Calculated properties

We ran PBEsol on aluminum arsenide (6 GPa) and found that its hole mass (harmonic mean over directions) is 0.255 m_e, its shear modulus (Hill average) is 39.35 GPa, its Young's modulus (Hill average) is 104.0 GPa, its elastic constant C11 is 130.5 GPa and its elastic constant C12 is 79.92 GPa. Measurements on AlAs (F-43m) at ambient pressure find a shear modulus of 44 GPa, a Young's modulus of 116 GPa and a C12 of 57 GPa. Measurements on AlAs (zincblende, F-43m) at ambient pressure find a C11 of 119.9 GPa.
When TiAl3-type TaGa3 is calculated with vdW-DF2, the density of states within about 0.2 eV of the Fermi level is 0.201 states/eV per atom.
We ran TASK on Sc2AlN3 (space group #139) (ε_[001] = +3%, uniaxial) and found that its calculated band gap is 1.1 eV.
We ran PBEsol on NbFeSb (space group F-43m) and found that its Poisson's ratio (Hill average) is 0.295, its longitudinal speed of sound in a polycrystal is 5.844 km/s, its transverse speed of sound in a polycrystal is 3.149 km/s and its elastic Debye temperature is 407.0 K. When NbFeSb (F-43m) is measured, the Debye temperature is 375 K (polycrystal, calorimetric, C/T vs T² fit below 11 K).
We ran PBEsol on RbAg3Br4 (space group #221) and found that its mean electron mass is 0.20 m_e.
When B2NP (space group #8) (ε_[010] = -1.5%, uniaxial) is calculated with GFN1-xTB (tight binding), the volume is 10 Å³/atom.
We ran HSE03 on gold(I) iodide (space group #216) and found that its calculated smallest direct gap is 0.477 eV.
When antiperovskite MgCNi3 (under biaxial strain of -3% in the (001) plane) is calculated with MACE-MPA-0 (machine-learned potential), the energy relative to the unstrained cell is 23.16 meV/atom and the mean in-plane stress, positive in tension is -11.63 GPa.